According to rev-vdW-DF2, CdZnTe2 in P3m1 has an atomic volume of 33 Å^3/atom.
According to r2SCAN meta-GGA, the (11-20) ScIn3C3 surface in P-6m2 (film thickness 3.8 Å) has a ⟨dNN⟩ of 2.194 Å, a separation of the film's two opposite outermost atomic planes of 3.161 Å and a shortest nearest-neighbor distance of 2.157 Å.
At the GGA-PBEsol level, Li4TaBiNb2O12 in R3 shows a B0 of 118 GPa.
At the GGA-PBEsol level, a neutral Al monovacancy (V_Al) (next to 8 Al, 2 Nb and 2 Ta) in TaNbAl6 in C2/m (24-atom simulation cell, with respect to the elemental phases) shows an E_form of 2.4 eV.
At the r2SCAN+D3(BJ) level, a 2D slab of CrSiTe3 in R-3 (1 monolayer) shows a ⟨dNN⟩ of 2.521 Å, an out-of-plane distance between the outermost atoms of 3.469 Å and a unit-cell parameter a of 6.786 Å.
At the rev-vdW-DF2 level, Fe replacing Ni (Fe_Ni) in PtNiTe2 in R3m (+1% equibiaxial strain parallel to (0001), Fe doping level 25%) shows a unit-cell parameter a of 3.917 Å, a c-axis lattice parameter of 19.57 Å, an average nearest-neighbor distance at the 6-coordinate dopant site of 2.579 Å and a lattice volume change on a per-atom basis of 0.499 %.
According to DFT-LDA, Bi replacing Sn (Bi_Sn) in ZrSnS3Se in P3m1 (sublattice concentration 1/4) has a calculated ε(lowest unoccupied) − ε(highest occupied) of 0.000 eV.
At the MACE-MPA-0 (machine-learned potential) level, CdInAlO4 in R3m shows an atomic volume of 13 Å^3/atom.
According to SevenNet-l3i5 (machine-learned potential), a neutral N vacancy in rock-salt ZrN in Fm-3m (32-atom cell, N-rich) has an E_form of 3.1 eV.
At the r2SCAN meta-GGA level, a neutral Zn monovacancy (V_Zn) (next to 4 S) in BeZn2S2Te in Imm2 (30-atom simulation cell, with respect to the elemental phases) (remark: doubtful: it includes the strain energy of another functional's geometry) shows an E_form of 3.2 eV.
According to GGA-PBE, the (10-10) layered hexagonal AlN surface (film thickness 14.3 Å) has a ⟨dNN⟩ of 1.905 Å, a separation of the film's two opposite outermost atomic planes of 12.53 Å and a shortest nearest-neighbor distance of 1.876 Å.
At the GGA-PBEsol level, a neutral Na-on-Nb antisite in Na2TaNbO6 in R-3 (40-atom cell, from the pure elements) (remark: doubtful: it includes the strain energy of another functional's geometry) shows an E_form of 13.4 eV.
At the DFT-LDA level, In replacing Al (In_Al) (next to 12 Al) in CuAl3 in P4/mmm (sublattice concentration 1/24) shows a DOS near EF (about ±0.4 eV) of 0.339 states/eV per atom.
According to GGA-PBE, Cu replacing Ni (Cu_Ni) (site 1 of 3) in FeNi5O6 in C2/m (sublattice concentration 1/10) (remark: not the ground state; doubtful) has a ΔE_sub of -0.1 eV.
At the HSEsol level, the (11-20) surface of Pb2STe in R-3m (4.4 Å film) shows an electron affinity (EA) of 3.2 eV.
According to PBE+D3, Ga2SbBi in R3m (remark: doubtful: it includes the strain energy of another functional's geometry) has a ΔEf of -0.1 eV atom⁻¹.
According to DFT-LDA, the (100) CrGeTe2 surface in Pnnm (film thickness 6.8 Å) (remark: doubtful) has a vacuum work function of 4.4 eV.
According to AM05, Ru2GeSi in P2_1 (remark: doubtful: it includes the strain energy of another functional's geometry) has a ΔEf of -0.5 eV atom⁻¹.
At the GGA-PBEsol level, Ge replacing Cr (Ge_Cr) in MnCr2O4 in F-43m (sublattice concentration 1/8) shows a calculated width of the largest electronic gap close to EF of 0.462 eV and a calculated ε(lowest unoccupied) − ε(highest occupied) of 0.000 eV. Experiment gives undoped MnCr2O4 (Fd-3m) a band gap of 2.5 eV (single crystal, 10 K, optical conductivity onset from reflectivity).
At the DFT-LDA level, the (11-20) Mg4SSe3 surface in P-6m2 (film thickness 8.9 Å) shows a calculated band gap of 2.1 eV.
According to PBE+D3(BJ), Cd substituting for In (site 1 of 4) in In4Se3S in P3m1 (1 in 16) has a unit-cell parameter a of 4.024 Å, a c-axis lattice parameter of 16.18 Å, an average nearest-neighbor distance at the 4-coordinate dopant site of 2.674 Å and a lattice volume change on a per-atom basis of -0.509 %.
At the r2SCAN+D3(BJ) level, a 2D slab of TaSTe in R3m (layer count 4) shows a DOS near EF (about ±0.2 eV) of 0.877 states/eV per atom.
At the GGA-PBEsol level, the (001) surface of KF in Fm-3m (10.8 Å film) shows a calculated smallest valence-to-conduction band gap at the same k-point of 5.357 eV. When bulk KF (NaCl structure, Fm-3m) is measured, the band gap is 11.0 eV (approximate value).
At the optB86b-vdW level, LaLuB12 in Fm-3m (remark: doubtful: it includes the strain energy of another functional's geometry) shows an enthalpy of mixing ΔH_mix from the Pm-3m end members LuB6 and LaB6 of 3.363 meV atom⁻¹.